| Compound | Space group | System | experimental value | Functional | Result |
|---|---|---|---|---|---|
| ordered CdS0.5Se0.5 | R3m | R3m ordering, 25% unlike pairs | - | DFT-PBE | length of lattice vector a 4.288 Å; length of lattice vector c 84.14 Å; crystal density 4.995 g/cm3; average nearest-neighbor distance 2.607 Å |
| Bi3SbTe6 | - | sheet, uniaxial ε = +0.5% along the shortest lattice translation | - | DFT-r2SCAN | length of lattice vector a 4.390 Å; unit cell dimension b 7.582 Å; average nearest-neighbor distance 3.059 Å; thickness between the outermost atoms 7.508 Å; minimum first-shell distance around Te 2.944 Å; longest Te bond length in the first coordination shell 3.306 Å |
| Na2Hf3Cl8 | R3m | under biaxial strain of +4.5% in the (11-20) plane | - | DFT-r2SCAN | length of lattice vector a 7.254 Å; length of lattice vector c 21.65 Å; crystal density 4.522 g/cm3; average nearest-neighbor distance 2.627 Å; minimum first-shell distance around Cl 2.524 Å; longest Cl bond length in the first coordination shell 2.966 Å |
| chalcopyrite copper gallium diselenide | - | +1% strain applied along the [001] axis | unstrained CuGaSe2 (chalcopyrite, I-42d): a = 5.618, c = 11.01 Å (298 K), density = 5.56 g/cm³ | DFT-PBEsol | length of lattice vector a 5.548 Å; length of lattice vector c 11.19 Å; crystal density 5.616 g/cm3; average nearest-neighbor distance 2.396 Å; minimum first-shell distance around Ga 2.436 Å; longest Ga bond length in the first coordination shell 2.436 Å |
| W3ZrSe8 | Pmm2 | +0.5% strain applied along the [001] axis | - | PBE+D3(BJ) | length of lattice vector a 3.346 Å; unit cell dimension b 12.68 Å; length of lattice vector c 5.874 Å; crystal density 8.489 g/cm3; average nearest-neighbor distance 2.556 Å; minimum first-shell distance around Se 2.544 Å |
| TaWCN | Pmm2 | under biaxial strain of -2% in the (001) plane | - | DFT-PBEsol | length of lattice vector a 2.791 Å; unit cell dimension b 2.862 Å; length of lattice vector c 5.114 Å; crystal density 15.89 g/cm3; average nearest-neighbor distance 2.174 Å; minimum first-shell distance around Ta 2.180 Å |
| As2AlB3N6 | P3m1 | at 8 gigapascals | - | PBE+D3(BJ) | length of lattice vector a 2.636 Å; length of lattice vector c 19.06 Å; crystal density 4.245 g/cm3; average nearest-neighbor distance 1.710 Å |
| ordered HgSe0.25Te0.5S0.25 | Aem2 | under biaxial strain of -0.75% in the (001) plane | - | DFT-PBEsol | length of lattice vector a 8.810 Å; unit cell dimension b 8.785 Å; length of lattice vector c 12.65 Å; crystal density 7.928 g/cm3; average nearest-neighbor distance 2.644 Å; minimum first-shell distance around Te 2.800 Å |
| Li2Be2CTe | P4mm | at 5 GPa | - | DFT-PBE | length of lattice vector a 3.334 Å; length of lattice vector c 6.526 Å; crystal density 3.927 g/cm3; average nearest-neighbor distance 2.097 Å; minimum first-shell distance around C 1.784 Å; longest C bond length in the first coordination shell 1.784 Å |
| HfTi2W3N6 | P3m1 | - | - | DFT-r2SCAN | length of lattice vector a 2.890 Å; length of lattice vector c 16.96 Å; crystal density 12.31 g/cm3; average nearest-neighbor distance 2.174 Å |
| LiI | Fm-3m | at 3 GPa | LiI (B1, Fm-3m) at ambient pressure: density = 4.06 g/cm³; LiI (rock salt, Fm-3m) at ambient pressure: a = 6 Å (X-ray diffraction) | DFT-r2SCAN | length of lattice vector a 5.783 Å; crystal density 4.596 g/cm3; average nearest-neighbor distance 2.892 Å; minimum first-shell distance around I 2.892 Å; longest I bond length in the first coordination shell 2.892 Å; volume change -10.21 % |
| CHfSiO6 | P1 | under biaxial strain of +2% in the (100) plane | - | DFT-PBEsol | length of lattice vector a 4.286 Å; unit cell dimension b 5.135 Å; length of lattice vector c 5.365 Å; crystal density 4.798 g/cm3; average nearest-neighbor distance 1.526 Å; minimum first-shell distance around C 1.330 Å |
| ordered WS0.75Te1.25 | Pm | - | - | r2SCAN+D3(BJ) | length of lattice vector a 6.005 Å; unit cell dimension b 3.357 Å; length of lattice vector c 14.29 Å; crystal density 8.504 g/cm3; average nearest-neighbor distance 2.576 Å; interaxial angle β in the conventional cell 95.04 deg |
| Sc4FeAu9Si7 | P-6 | - | - | DFT-PBE | length of lattice vector a 10.35 Å; length of lattice vector c 4.083 Å |
| potassium thioantimonate | Cmc21 | under biaxial strain of -1% in the (001) plane | K3SbS4 (Cmc21): a = 10.712, b = 11.289, c = 7.705 Å (diffraction, on the paper's own axes) | DFT-PBE | length of lattice vector a 10.80 Å; unit cell dimension b 11.43 Å; length of lattice vector c 7.858 Å; crystal density 2.516 g/cm3; average nearest-neighbor distance 2.683 Å; minimum first-shell distance around S 2.368 Å |
| LiV3Zn2O8 | C2/m | - | - | PBE+U | length of lattice vector a 10.26 Å; unit cell dimension b 6.031 Å; length of lattice vector c 5.964 Å; interaxial angle β in the conventional cell 125.3 deg |
| Ni2InSb | Pmn21 | - | - | DFT-PBEsol | length of lattice vector a 3.837 Å; unit cell dimension b 6.102 Å; length of lattice vector c 5.485 Å; crystal density 9.153 g/cm3; average nearest-neighbor distance 2.559 Å; minimum first-shell distance around In 2.647 Å |
| CaPbPt3O8 | R3m | -1.5% strain applied along the [11-20] axis | - | DFT (LDA) | length of lattice vector a 6.255 Å; length of lattice vector c 15.62 Å; crystal density 9.142 g/cm3; average nearest-neighbor distance 2.057 Å; minimum first-shell distance around Pt 2.002 Å; longest Pt bond length in the first coordination shell 2.028 Å |
| CoCu2Al | R3m | - | - | DFT-PBE | length of lattice vector a 2.646 Å; length of lattice vector c 24.49 Å; crystal density 7.144 g/cm3; average nearest-neighbor distance 2.516 Å |
| ordered YIn0.5Ga0.5O3 | R3 | - | - | DFT-r2SCAN | length of lattice vector a 5.515 Å; length of lattice vector c 14.62 Å; crystal density 5.930 g/cm3; average nearest-neighbor distance 2.080 Å |
| rutile germanium dioxide | P42/mnm | under biaxial strain of -1% in the (001) plane | unstrained GeO2 (rutile structure, P42/mnm): density = 6.279 g/cm³ (298 K); unstrained GeO2 (rutile, P42/mnm): a = 4.39, c = 2.86 Å | DFT-PBEsol | length of lattice vector a 4.391 Å; length of lattice vector c 2.912 Å; crystal density 6.189 g/cm3; average nearest-neighbor distance 1.891 Å; minimum first-shell distance around O 1.891 Å; longest O bond length in the first coordination shell 1.898 Å |
| Pb3ZrTi2O9 | Pmm2 | - | - | DFT (LDA) | length of lattice vector a 3.938 Å; unit cell dimension b 11.72 Å; length of lattice vector c 4.189 Å; crystal density 8.184 g/cm3; average nearest-neighbor distance 2.012 Å; minimum first-shell distance around Ti 1.769 Å |
| gallium | Cmce | - | a = 4.52 Å (A11, 293 K, on the paper's own axes), density = 5.904 g/cm³ (orthorhombic, 302.8 K, solid) | DFT-PBEsol | length of lattice vector a 4.548 Å; length of lattice vector c 4.476 Å; crystal density 5.962 g/cm3; average nearest-neighbor distance 2.492 Å; minimum distance from Ga to any other atom 2.492 Å |
| delta-MoN | P63mc | - | a = 5.725, c = 5.608 Å (hexagonal, N superlattice); MoN (hexagonal): density = 9.2 g/cm³ (298 K) | DFT-PBEsol | length of lattice vector a 5.680 Å; length of lattice vector c 5.616 Å; crystal density 9.310 g/cm3; average nearest-neighbor distance 2.130 Å; minimum first-shell distance around Mo 2.116 Å; longest Mo bond length in the first coordination shell 2.201 Å |